First-principles data

Within DFT-PBEsol, an O atom occupying a P lattice site (O(P)) (next to 3 Ca and 4 Zn) in Ca2Zn2P3 (P-1, triclinic) (1 out of 12) is found to have a theoretical HOMO-LUMO energy gap ΔEHL of 0.000 eV.
Within r²SCAN+D3(BJ), the Sr2SnO2S2 (010) surface (C2/m, monoclinic) (9.5 Å thick) is found to have a theoretical E_gap of 2.03 eV.
Within DFT (r2SCAN), a (110) film of Pt3Ag7 (about 9 Å thick ({111} on the underlying cubic axes), with Au for the outermost Ag) is found to have a density of states N(E) averaged over approximately EF ± 0.2 eV of 0.498 states/eV per atom.
Ge2Si5 (C2/m, monoclinic) was studied in hybrid DFT (HSE06), where its theoretical maximum gap around the Fermi energy equals 1.015 eV and its theoretical HOMO-LUMO energy gap ΔEHL equals 1.015 eV.
Within DFT (r2SCAN), BaMnZnF6 (P312, trigonal) is found to have a maximum local spin moment of 4.610 μ_B.
ScNiP (Pnma) was studied in PBEsol+DMFT, where its maximum PM-phase persistent d-shell moment equals 0.000 μ_B, its largest instantaneous d-shell magnetic moment equals 0.978 μ_B and its effective mass enhancement equals 1.107.
Within DFT-PBEsol, a neutral In-site vacancy (V(In)) in InBr (indium(I) bromide) (Cmcm, orthorhombic) (simulation box of 24 atoms) is found to have a theoretical maximum gap around the Fermi energy of 0.952 eV and a theoretical HOMO-LUMO energy gap ΔEHL of 0.000 eV. In the lab, InBr (Cmcm) shows a band gap of 2.13 eV (an indirect exciton gap, at 2 K, by wavelength-modulated absorption, on a single crystal).
Within HSE06+D3(BJ), a Pb atom occupying a P lattice site (Pb(P)) in HgAsP (P3m1, trigonal) (1 out of 9) is found to have a theoretical HOMO-LUMO energy gap ΔEHL of 0.000 eV.
Within vdW-DF, the Sr2P (11-20) surface (R-3m, rhombohedral) (11.1 Å thick) is found to have a density of states N(E) averaged over approximately EF ± 0.2 eV of 0.307 states/eV per atom.
A neutral Sn-site vacancy (V(Sn)) (site 3 of 6) in ordered Sn0.5Ge0.25Si0.25 (Pm, monoclinic) (simulation box of 24 atoms) was studied in hybrid DFT (HSE06) (remark: doubtful), where its density of states N(E) averaged over approximately EF ± 0.4 eV equals 0.144 states/eV per atom.
Within optB88-vdW, a neutral Ti antisite on the Ge site (Ti(Ge)) in Ti5GeSi2 (Ama2, orthorhombic) (32-atom supercell, elemental reference states) (remark: doubtful: it includes the strain energy of another functional's geometry) is found to have an E_f of 2.56 eV.
Rh6B2Sn3Bi2 (P-62m) was studied in hybrid DFT (HSE06), where its density of states N(E) averaged over approximately EF ± 0.4 eV equals 0.332 states/eV per atom.
Within DFT-PBEsol, NbCu2 (P6/mmm, hexagonal) is found to have a lowest zone-center optical phonon frequency (negative if imaginary) of 109.9 cm-1.
Cd5HgS4Te2 (P1, triclinic) was studied in mTASK, where its theoretical maximum gap around the Fermi energy equals 1.210 eV and its theoretical HOMO-LUMO energy gap ΔEHL equals 1.210 eV.
Within r²SCAN+SOC, La4Cu8Ge2SbP5 (Fmm2, orthorhombic) is found to have a density of states N(E) averaged over approximately EF ± 0.4 eV of 0.177 states/eV per atom.
Within DFT (r2SCAN), BeZn2Te2Se (Cm, monoclinic) is found to have an E_form of -0.58 eV/atom.